Computed values

crystal, symmetry, system, experimental value, theory, remark, result
trigonal Al2O6TiY, "P-3m1, No. 164", shear strain of +4.5% between the [1-100] and [0001] directions, -, DFT (PBE), "doubtful: the average over energy may be far from the value at the Fermi level itself, and can even change the other way", electronic density of states near the Fermi level (within about 0.2 eV) 0.264 states/eV per atom
trigonal MoS2Se2Ta, "P3m1, No. 156", (0001) in-plane biaxial strain of -4.5%, -, PW91, -, electronic density of states near the Fermi level (within about 0.2 eV) 0.496 states/eV per atom
CuBC, P-6m2, -, -, DFT-LDA, -, electronic density of states near the Fermi level (within about 0.2 eV) 0.150 states/eV per atom
WMo3SeTe7, -, sheet, -, PBE+D3(BJ), -, electronic density of states near the Fermi level (within about 0.2 eV) 0.281 states/eV per atom
gamma′-Ni3Al, Pm-3m, -, "ordered moment = 0.075 μB (cubic Cu3Au type (L1_2), for Ni, magnetisation)", DFT-LDA, -, electronic density of states near the Fermi level (within about 0.2 eV) 0.937 states/eV per atom; mean magnitude of the group velocity on the Fermi surface 2.349 10⁵ m/s; spin polarisation in the vicinity of the Fermi level -31.36 %; maximum atom-resolved spin moment 0.195 μB
tetragonal F2NbTe, "P4/mmm, No. 123", -, -, DFT (PBE), -, electronic density of states near the Fermi level (within about 0.2 eV) 0.568 states/eV per atom; mean magnitude of the group velocity on the Fermi surface 4.590 10⁵ m/s; Hill-averaged shear modulus GH 34.32 GPa; E_VRH 90.34 GPa; c11 195.9 GPa; c12 18.70 GPa
Pt2Pd3Ge2Sn3, P3m1, -, -, r2SCAN meta-GGA, -, electronic density of states near the Fermi level (within about 0.2 eV) 0.468 states/eV per atom
cubic AlCLa3, "Pm-3m, No. 221", -, -, DFT (PBEsol), -, electronic density of states near the Fermi level (within about 0.2 eV) 0.793 states/eV per atom
Y2AlCoO6, P-6m2, -, -, r2SCAN meta-GGA, not the ground state, electronic density of states near the Fermi level (within about 0.2 eV) 0.314 states/eV per atom; spin polarisation in the vicinity of the Fermi level -99.90 %; maximum atom-resolved spin moment 2.850 μB
L12 Al3Lu, -, -, -, WC, -, electronic density of states near the Fermi level (within about 0.2 eV) 0.331 states/eV per atom
CsTaTe3, P63/mmc, -, -, DFT (PBEsol), -, electronic density of states near the Fermi level (within about 0.2 eV) 0.413 states/eV per atom; Hill-averaged shear modulus GH 10.24 GPa; E_VRH 26.10 GPa; νH 0.274; polycrystalline longitudinal sound velocity 2.210 km/s; transverse wave speed cT in a polycrystalline solid 1.233 km/s
hexagonal N4Nb2TaZr, "P-6m2, No. 187", -, -, WC, -, electronic density of states near the Fermi level (within about 0.2 eV) 0.223 states/eV per atom
cubic MnAl (manganese aluminum), "Pm-3m, No. 221", -, "MnAl (τ, P4/mmm): ordered moment = 1.94 μB (for Mn)", DFT (PBEsol), -, "electronic density of states near the Fermi level (within about 0.2 eV) 1.000 states/eV per atom; mean magnitude of the group velocity on the Fermi surface 2.645 10⁵ m/s; spin polarisation in the vicinity of the Fermi level -81.96 %; maximum atom-resolved spin moment 1.798 μB; Drude ħω_p (rms average over x, y and z) 4.745 eV; ⟨ρλ⟩ (orientational average) 8.027 10⁻¹⁶ Ω m²"
orthorhombic IrRu3, "Pmm2, No. 25", (010) in-plane biaxial strain of +0.75%, -, LDA (VWN), -, electronic density of states near the Fermi level (within about 0.2 eV) 0.818 states/eV per atom; mean magnitude of the group velocity on the Fermi surface 5.762 10⁵ m/s
trigonal C3GeSn4, "P3m1, No. 156", -, -, LAK, -, electronic density of states near the Fermi level (within about 0.2 eV) 0.209 states/eV per atom
hexagonal ZrCl3 (zirconium trichloride), "P6_3/mcm, No. 193", -, -, DFT-LDA, doubtful, electronic density of states near the Fermi level (within about 0.2 eV) 0.410 states/eV per atom